compound	symmetry	system	functional	remark	result	measured
NbVN₂	Pmm2	+2.25% biaxial strain in the (001) plane, other dimensions held	GGA-PBEsol	-	mean nearest-neighbor separation 2.145 angstrom; shortest N nearest-neighbour distance 2.116 angstrom; longest N–neighbour distance in the first coordination sphere 2.201 angstrom	-
Ti2VSe3Te3	P3m1	-	PBE+D3(BJ)	-	cell volume per atom 22.5 Å³/atom	-
BaHgGeSe₄	Ama2	-	LAK	-	directionally averaged hole effective mass (harmonic mean) 0.802 m0	-
ZrPtS₄	-	freestanding sheet, -2% uniaxial strain in its plane, at right angles to a shortest lattice vector	GGA-PBEsol	-	a-axis length 3.596 angstrom; b 5.700 angstrom; mean nearest-neighbor separation 2.434 angstrom; thickness between the outermost atoms 3.036 angstrom; shortest Zr nearest-neighbour distance 2.541 angstrom; longest Zr–neighbour distance in the first coordination sphere 2.543 angstrom	-
ordered InP₀.₅Sb₀.₅	R3m	at 8 GPa	WC	-	DOS within ~0.2 eV of E_F 0.038 states/eV per atom	-
ordered SnGe₁.₅Si₀.₅N₄	Cm	+1.2% uniaxial strain along [001]	GGA-PBEsol	-	electron band mass 0.17 m0	-
NiRu₂Zn	P4/mmm	-	GGA-PBE	-	DOS within ~0.2 eV of E_F 1.286 states/eV per atom; ⟨v_F⟩ 3.113 10⁵ m/s	-
MoSSe	-	freestanding sheet	GFN1-xTB (tight binding)	-	mean in-plane stiffness (2D Young's modulus) 76.26 N/m	-
NaAg₂PS₄	I4̄2m	-	HSE06@PBE	-	calculated band gap E_g 2.84 eV	-
TiNb2N3	C2/m	+1% biaxial strain in the (001) plane	GGA-PBEsol	-	DOS within ~0.4 eV of E_F 0.447 states/eV per atom; E_strain 3.602 meV per atom; avg. in-plane stress (+ = tension) 5.597 GPa	-
SrAl2ZrO6	I-42m	at 2.5 GPa	GGA-PBEsol	-	volume strain ε_V -1.238 %	-
Cr₂NiO₃	P3̄m1	-	optB88-vdW	-	DOS within ~0.4 eV of E_F 0.982 states/eV per atom; maximum atom-resolved spin moment 3.001 μB	-
VSiC₂	P6₃mc	-1.5% uniaxial strain along [1-100]	MACE-MPA-0 (machine-learned potential)	-	E_strain 1.796 meV per atom; axial stress under uniaxial loading (tensile positive) -3.376 GPa	-
ordered AgInS₀.₅Se₁.₅	C2	-	MACE-MPA-0 (machine-learned potential)	-	wavenumber of the lowest-lying optical phonon at the Brillouin zone centre (negative if imaginary) 29.23 cm^-1	-
ordered In₀.₅Ga₀.₅Se	R3m	-	PBE+D3(BJ)	-	elastic stiffness constant C13 12.58 GPa; elastic stiffness constant C33 35.68 GPa; elastic stiffness constant C44 10.48 GPa; Poisson's ratio from the Hill-averaged bulk and shear moduli 0.255	-
PbHfO3	Pm-3m	on the lattice of PbTiO3	PBE+U	-	modulus of rigidity (Hill average) 117.2 GPa; Young's modulus (Voigt–Reuss–Hill average) 309.8 GPa; elastic stiffness constant C11 563.7 GPa; elastic stiffness constant C12 151.5 GPa; elastic stiffness constant C44 78.85 GPa	-
Ca3BiCl3	Pm-3m	-	PET-OMat-S+D3(BJ) (machine-learned potential)	-	cell volume per atom 30.4 Å³/atom	-
ordered GaTe₀.₅Se₀.₂₅S₀.₂₅	P3m1	-	LDA	-	formation energy -0.44 eV per atom	-
NiV₂O₆	P1̄	+1% uniaxial strain along [001]	GGA-PBEsol	-	magnetic moment per atom 0.22 μB/atom	-
ordered Zr₀.₅Ti₀.₅O₂	P4̄m2	at 10 GPa	r²SCAN	doubtful	electron band mass 1.09 m0	-
RbKSn2O3	R-3m	+1% biaxial strain in the (0001) plane	HSE06@PBE	-	calculated direct band gap 1.673 eV	-
CoPt2NiSi4	Pm	at 3 GPa	GGA-PBEsol	-	DOS within ~0.2 eV of E_F 0.280 states/eV per atom	-
LuS	F4̄3m	-	r²SCAN	-	DOS within ~0.2 eV of E_F 0.445 states/eV per atom; ⟨v_F⟩ 6.411 10⁵ m/s; energy difference ΔE vs. the rock salt (B1) structure 381.3 meV per atom	-
Pb₂Ni₃F₁₀	C2/m	-	PBE+U	-	magnetic moment per atom 0.00 μB/atom	-
cubic perovskite BaTiO₃	-	-	GGA-PBEsol	-	wavenumber of the lowest-lying optical phonon at the Brillouin zone centre (negative if imaginary) -197.6 cm^-1; mean clamped-ion dielectric constant 6.796; long-wavelength refractive index n_∞ averaged over polarisation directions 2.607; birefringence Δn (n_e − n_o) 0.000	refractive index = 2.4 (cubic perovskite, single crystal); BaTiO3 (P4mm): size of the birefringence = 0.07 (single crystal); BaTiO3 (tetragonal perovskite, P4mm): electronic permittivity = 5.3 (single crystal, ellipsometry)
MoReS4	Pm	+2% biaxial strain in the (001) plane	PBE+D3(BJ)	-	a-axis length 5.570 angstrom; b 3.177 angstrom; unit-cell edge length c 6.193 angstrom; theoretical density 6.516 g/cc; mean nearest-neighbor separation 2.389 angstrom; shortest Mo nearest-neighbour distance 2.400 angstrom	-
ordered W₀.₅Mo₀.₅O₃	Pmm2	+3% uniaxial strain along [100], other dimensions held	GGA-PBE	doubtful	E_strain 16.42 meV per atom	-
ordered PbS₀.₂Te₀.₈	I4/mmm	-	GGA-PBE	-	a-axis length 4.583 angstrom; unit-cell edge length c 32.27 angstrom; theoretical density 7.734 g/cc; mean nearest-neighbor separation 3.154 angstrom; shortest Pb nearest-neighbour distance 2.981 angstrom; longest Pb–neighbour distance in the first coordination sphere 3.386 angstrom	-
Hf8C5	R-3m	-1% biaxial strain in the (0001) plane	GGA-PBEsol	-	DOS within ~0.4 eV of E_F 0.410 states/eV per atom; E_strain 4.264 meV per atom; avg. in-plane stress (+ = tension) -4.296 GPa	-
RbAgO	I4/mmm	-1.5% biaxial strain in the (100) plane, other dimensions held	GLLB-SC	doubtful	directionally averaged hole effective mass (harmonic mean) 3.656 m0	-
CoSe	Fm3̄m	at 3 GPa	GGA-PBEsol	-	cell volume per atom 13.9 Å³/atom	CoSe (P63/mmc) at ambient pressure: volume = 15.12 Å³/atom (diffraction)
ZrGeTe₄	Cmc2₁	-3.6% uniaxial strain along [001], other dimensions held	PET-MAD-S 1.6+D3(BJ) (machine-learned potential)	-	E_strain 8.470 meV per atom; axial stress under uniaxial loading (tensile positive) -2.703 GPa	-